First-principles data

compound  symmetry  case  theory  result  lab value
ordered In0.5Ga0.5Se0.75Te0.25  No. 6  -  HSE06+D3  calculated direct gap Eg,dir 1.136 eV  -
VTlCs2Se4  No. 121  (1 0 0) surface plane, 4.2 Å thick  DFT (PBEsol)  γ_surf 0.2 J m⁻²  -
Rb2LiIrH6  P-3m1  -  r2SCAN meta-GGA  calculated band-gap energy 3.8 eV  -
MnCo2Ge  P4/mmm  -  PET-OMat-S (machine-learned potential)  heat of formation -0.2 eV atom⁻¹  MnCo2Ge (Fm-3m): formation enthalpy -127 kJ/mol, or -0.328 eV per atom (give or take 0.031, at 298 K, by direct synthesis calorimetry)